DFT results

[HSE12s] ordered PuAs0.5P0.5 in P4/mmm: density of states N(E) averaged over approximately EF ± 0.4 eV = 0.591 states/eV per atom, spin polarisation of the electronic states near the Fermi level = 92.36 %, maximum site-projected spin moment = 4.779 Bohr magnetons
[optB88-vdW] LaRh6Se8 in R-3, Se_Rh^0, 30-atom host supercell: density of states N(E) averaged over approximately EF ± 0.4 eV = 0.476 states/eV per atom
[GGA-PBEsol] Bi6O8S in R-3: bulk modulus K = 33 GPa
[HSE] chalcopyrite zinc silicon arsenide in I-42d, Hf_Zn, 10% Hf-doped: computed largest eigenvalue gap in the neighborhood of the Fermi level = 0.963 eV, computed energy gap between occupied and unoccupied states = 0.475 eV, net spin magnetic moment per cell = 2 Bohr magnetons, maximum site-projected spin moment = 0.845 Bohr magnetons [expt.: undoped ZnSiAs2 (I-42d): band gap = 1.74 eV]
[vdW-DF-cx] A15 V3Ni, W_Ni, substituted fraction x = 1/8 (remark: doubtful: it includes the strain energy of another functional's geometry): substitution energy = 0.79 eV
[DFT-LDA] Y4BiAs2Se in P2/m, V_Y^0 (next to 3 As, 2 Bi and 1 Se), 32-atom simulation cell, with respect to the elemental phases (remark: doubtful: it includes the strain energy of another functional's geometry): defect formation energy = 3.98 eV
[HSE] Mo2PtC in P-3m1, S_C, substituted fraction x = 1/9: substitution energy = 2.22 eV
[DFT-LDA] Mn2GeS4 in Fd-3m, V_S^0, 28-atom host supercell: density of states N(E) averaged over approximately EF ± 0.4 eV = 0.390 states/eV per atom, spin polarisation of the electronic states near the Fermi level = 37.38 %
[r²SCAN] CaCo2P2, thin film exposing the (100) face, film thickness ~8 Å, plane indexed on the ordered lattice: density of states N(E) averaged over approximately EF ± 0.2 eV = 0.734 states/eV per atom
[AM05] strontium pyrophosphate (Sr2P2O7) in C2/m: V/N = 14.7 A^3/atom [expt.: Sr2P2O7 (Pna21): volume = 14.42 Å³/atom (diffraction)]
[DFT-LDA] h-tungsten trioxide in P63/mcm, V_O^0 (next to 1 W), 24-atom host supercell: maximum site-projected spin moment = 0.000 Bohr magnetons
[GGA-PBEsol] BaPt2GeBi in P21/m, (1 0 0) surface, 14.3 Å thick film: work function = 3.69 eV
[r²SCAN+D3(BJ)-ATM] MgBeSe2 in Cm, (0 1 0) surface, 3.8 Å thick film: ionization potential (IP) = 6.52 eV
[OFR2] RbLaSe2 in R-3m: computed largest eigenvalue gap in the neighborhood of the Fermi level = 2.370 eV, computed energy gap between occupied and unoccupied states = 2.370 eV
[HSE] LaPt4CuGa2 in R-3m, Zn_Ga, 12.5% Zn-doped: density of states N(E) averaged over approximately EF ± 0.4 eV = 0.340 states/eV per atom
[r²SCAN] Hf3Sc3Au8 in Amm2: V/N = 19.0 A^3/atom
[r²SCAN] La2CoAl8 in P4/mmm: density of states N(E) averaged over approximately EF ± 0.4 eV = 0.328 states/eV per atom
[GGA-PBEsol] manganese aluminum boride MAB phase in Cmmm, Mg_Al, substituted fraction x = 1/5: substitution energy = 1.05 eV
[RS-DDH+SOC] thallium periodate (TlIO4) in I41/a: computed largest eigenvalue gap in the neighborhood of the Fermi level = 3.864 eV, computed energy gap between occupied and unoccupied states = 3.864 eV
[GGA-PBEsol] YGe3 in Cmcm, (110) surface, 7.8 Å film: work function = 3.24 eV
[optB88-vdW] LaPdSiGe in Amm2: density of states N(E) averaged over approximately EF ± 0.4 eV = 0.432 states/eV per atom
[rVV10] ordered HfSe1.5Te0.5 in Pm: density of states N(E) averaged over approximately EF ± 0.2 eV = 0.078 states/eV per atom
[HSE] Ti4Mo3, thin film exposing the (10-11) face, approximately 11 Å thick, {433} in cubic notation, with niobium replacing the outermost titanium: work function = 3.28 eV
[HSE] V2MoSi in Ama2, v_Mo^0, 32-atom simulation cell, with respect to the elemental phases (remark: doubtful: it includes the strain energy of another functional's geometry): defect formation energy = 3.44 eV